First-principles data

r2SCAN gives CsBi2F7 (Pmmn) a density of 5.91 g/cm³, a ΔE vs. competing phases of 17 meV/atom and a cohesive energy (E_coh) of 3.84 eV atom⁻¹.

VASP (PBEsol with hybrid band edges) predicts that c-BN:Be ([Be] = 10^20 cm⁻³, growth temperature 1700 °C, anion share 1) (remark: in holes, at the solubility limit) has a log₁₀(doping limit/cm⁻³) of 16.17.

r2SCAN solubility by mass action in a pair-diffusion simulation gives silicon with an initial P concentration of 7.5×10²⁰ cm⁻³ in the top 60 nm and 2×10¹⁸ cm⁻³ background B, after 0.0018 s of diffusion at 1250 °C and 0.4 times the interstitial level an active surface dopant concentration N_s of 30.7 10¹⁹ cm⁻³.

HSE06 predicts that K2PdP2 (Cmcm) has a calculated lowest direct bandgap of 1.89 eV.

r2SCAN gives GeNi3Si5 (Imm2) a density of 5.35 g/cm³, a ΔE vs. competing phases of 46 meV/atom, a cohesive energy (E_coh) of 4.87 eV atom⁻¹ and a DOS at the Fermi level of 0.26 per eV per atom.

r2SCAN gives Ca2HfSb2Sc (P-4m2) a cell volume per atom of 26.8 A^3/atom.

r2SCAN predicts that the (111) surface of SrNiSi2 (Cmcm) (no spin) has a surface energy per unit area of 1.07 J/m².

r2SCAN predicts that CeCo4B4-type B4Rh4Y has a formation energy from the elements of -0.64 eV atom⁻¹.

r2SCAN predicts that Ce2NOP (P3m1) has a shear modulus G of 64 GPa and a Young modulus of 164 GPa.

r2SCAN+rVV10, for its lowest face predicts that INi2Y2 (P-6m2) has a γ_s of 0.59 J/m² and a work function of 3.78 eV.

r2SCAN+rVV10 gives Cs4F10O2Sn2 (C2/m) a total magnetic moment per atom of 0.00 μ_B/atom.

r2SCAN predicts that CaLaSi (P6_3/mmc) has a formation energy from the elements of -0.49 eV atom⁻¹.

VASP (PBEsol with hybrid band edges) predicts that CuI, doped with 10^15.1 cm⁻³ Li and 10^15 cm⁻³ Cd, grown at 350 °C with anion share 0.75 has a log₁₀ of the hole density in cm⁻³ of 19.14, an acceptor ionization energy of 0.150 eV, a log₁₀ of the solute saturation concentration in cm⁻³ of 21.44 and a chemical potential excess over saturation of -0.632 eV.

r2SCAN+rVV10 predicts that an AuSnTh(0001) slab (P6_3mc) has a surface energy per unit area of 1.38 J/m².

r2SCAN gives GaAs: GaAs with 2 N and 1 H added, and 2 As and 1 Ga removed, in charge state −2, structure 252f67 a ΔE vs. initial structure of 0.56 eV.

r2SCAN+rVV10 gives BiInGeO6 (P312) a formation energy from the elements of -1.49 eV atom⁻¹.

DD-r2SCANH gives lithium chlorite (P4_2/ncm) a calculated band gap E_g of 6.71 eV.

VASP (PBE-TS) predicts that CBrI(CH3)(CN) has an E_lat of 71.6 kJ/mol and a molar specific volume of 95.5 cm³/mol.

r2SCAN gives tetragonal ErLiO2 (remark: 4f moments left out) a total magnetic moment per atom of 0.00 μ_B/atom.

Our DFT code (PBEsol) predicts that ZrO2: monoclinic ZrO2 with 2 H added, structure e1e143 has a ΔE vs. initial structure of -1.17 eV.

r2SCAN predicts that CCaF4Y2 (R3m) has a total magnetic moment per atom of 0.00 μ_B/atom.

Our DFT code (r2SCAN) predicts that SnS grown in a hydrogen ambient (10^−2 bar, 350 °C, anion share 1) with Li at a doping level of 10^18.5 cm⁻³ and given a post-growth anneal at 250 °C (remark: hydrogen from H2 or its compound with the anion, whichever gives it the lower chemical potential; an upper limit) has a log10 of the compensating charge concentration in cm⁻³ of 12.

r2SCAN gives sodium orthonitrate (Pmn2_1) a cell volume per atom of 12.4 A^3/atom.

Measurements on GaHSiSr (P3m1) find a volume of 19.00 Å³/atom (diffraction). r2SCAN+rVV10 predicts that GaHSiSr (P3m1) has a cell volume per atom of 18.5 A^3/atom.